DFT results

- CuAgCdSiTe4 in I-4: PET-OMat-S (machine-learned potential) shear modulus (VRH average) 16.58 GPa, VRH-averaged elastic modulus E 44.03 GPa, C11 57.15 GPa, C12 36.25 GPa, C13 35.48 GPa, C33 54.16 GPa
- GaNbO4 in F-43m, -0.75% uniaxial strain along [110]: r2SCANh computed minimum vertical band gap 6.417 eV
- BeZn3S2Se2 in Cmm2, +1% biaxial strain in the (001) plane: DFT-r2SCAN (remark: without LO-TO splitting) highest optical phonon frequency at Γ 463 1/cm
- Nb3Pd in Cmmm: DFT-r2SCAN a 3.420 Å, lattice parameter b 4.415 Å, lattice parameter c 9.057 Å, ρ 9.353 g/cm3, mean NN distance 2.772 Å, average distance d_avg from Nb to the 14 nearest atoms 3.014 Å
- Na3InI5Cl in P1: DFT-PBEsol aggregate shear-wave velocity VS 1.139 km/s, Debye temperature ΘD from the average sound velocity 116.5 K
- HfSn3O8 in P-4m2, -1.5% uniaxial strain along [001], other dimensions held: DFT-r2SCAN energy difference ΔE with respect to the unstrained lattice 2.159 meV atom⁻¹, σ (uniaxial, tension positive) -3.384 GPa
- Rb2Ca2SbBi in P4mm, +3% uniaxial strain along [100], other dimensions held: DFT-HSE06 computed minimum vertical band gap 1.695 eV
- ordered CaIn0.5Ga0.5N in P4mm: DFT-PBEsol bulk modulus K 80 GPa
- Au2In2Sb in P-3m1: DFT-r2SCAN (remark: without LO-TO splitting) highest optical phonon frequency at Γ 136 1/cm
- TiIrCuAl in F-43m: AM05 lowest ω_opt(Γ) (< 0 if imaginary) 113.7 1/cm
- ordered AlP0.5As0.5 in R3m, under biaxial strain of +1.5% in the (0001) plane: DFT-HSE06 computed minimum vertical band gap 2.816 eV
- SrPbSO6 in P312: DFT-r2SCAN (remark: without LO-TO splitting) highest optical phonon frequency at Γ 713 1/cm
- yavapaiite-type BaHfP2O8, +1.5% uniaxial deformation along [001]: HSE06+BSE lowest direct exciton binding energy 1.353 eV, optical gap (lowest bright exciton) 5.657 eV, index of refraction at 589 nm (excitons included) 1.774
- HgAl2Se2 in C2/m: DFT-PBEsol (remark: doubtful) average high-frequency dielectric constant 7.487, zero-frequency electronic refractive index (directional average) 2.736
- CaLaPd2As2 in P-3m1: DFT-r2SCAN a 4.313 Å, lattice parameter c 8.151 Å, ρ 6.851 g/cm3, mean NN distance 2.724 Å
- La2Zr2O7 (lanthanum zirconium oxide) in C2/m: DFT-PBEsol bulk modulus K 99 GPa; vs experimental value: La2Zr2O7 (Fd-3m): bulk modulus = 168 GPa (powder, synchrotron XRD in a diamond anvil cell)
- Co4Cu5 in I4/mmm: DFT-HSE06 average volume per atom 12.3 A^3/atom
- Pt2PdGa in Fmmm: DFT-PBEsol formation energy from the elements -0.48 eV per atom
- PtIr2Cu3 in P-6m2: DFT-PBEsol average volume per atom 13.2 A^3/atom
- Ag3PO4 (trisilver phosphate) in P-3m1, -0.5% uniaxial deformation along [11-20]: PET-OMAD-S (machine-learned potential) (remark: without LO-TO splitting) highest optical phonon frequency at Γ 967 1/cm
- ZrSeTe in F-43m: LAK computed energy band gap 0.00 eV
- rhombohedral BiAlO3 in R3c: DFT-r2SCAN C33 247.6 GPa, C44 61.74 GPa, ν_VRH 0.266, aggregate compressional wave velocity VP 5.344 km/s, aggregate shear-wave velocity VS 3.019 km/s, Debye temperature ΘD from the average sound velocity 448.4 K
- HP1-silicon(IV) sulfide in P2_1/c, at 8 GPa: rVV10 average volume per atom 18.8 A^3/atom; vs experimental value: SiS2 (I-42d) at ambient pressure: volume = 21.34 Å³/atom (diffraction)
- BaYCuSe3 in Cmcm: DFT-HSE06 computed energy band gap 1.81 eV
- ZrAuGe2 in P4/nmm: DFT-PBEsol C33 180.5 GPa, C44 63.74 GPa, ν_VRH 0.307, aggregate compressional wave velocity VP 4.506 km/s, aggregate shear-wave velocity VS 2.377 km/s, Debye temperature ΘD from the average sound velocity 303.8 K
- LuHfZr2 in Cmmm: OFR2 (remark: doubtful: it includes the strain energy of another functional's geometry) formation energy from the elements 0.09 eV per atom
- CuS (copper(II) sulphide) in P6_3mc: DFT-r2SCAN (remark: without LO-TO splitting) highest optical phonon frequency at Γ 327 1/cm; vs experimental value: CuS (hexagonal covellite, P63/mmc): highest zone-centre phonon = 474.6 cm⁻¹ (powder, nanostructure, Raman spectroscopy)
- RbMgSb in P4/nmm: DFT-PBEsol (remark: without LO-TO splitting) highest optical phonon frequency at Γ 259 1/cm
- YNiSiN in P4/nmm: DFT-r2SCAN N(E) within ~0.2 eV of EF 0.363 states/eV per atom
- Pt4Pd3Si in I4/mmm: DFT-PBEsol C33 306.4 GPa, C44 88.40 GPa, ν_VRH 0.392, aggregate compressional wave velocity VP 4.461 km/s, aggregate shear-wave velocity VS 1.884 km/s, Debye temperature ΘD from the average sound velocity 260.3 K
- HfMoZrCN2 in Cmcm: DFT-r2SCAN average volume per atom 11.5 A^3/atom
- Ba2TaVN6 in Amm2: BEEF-vdW formation energy from the elements -0.79 eV per atom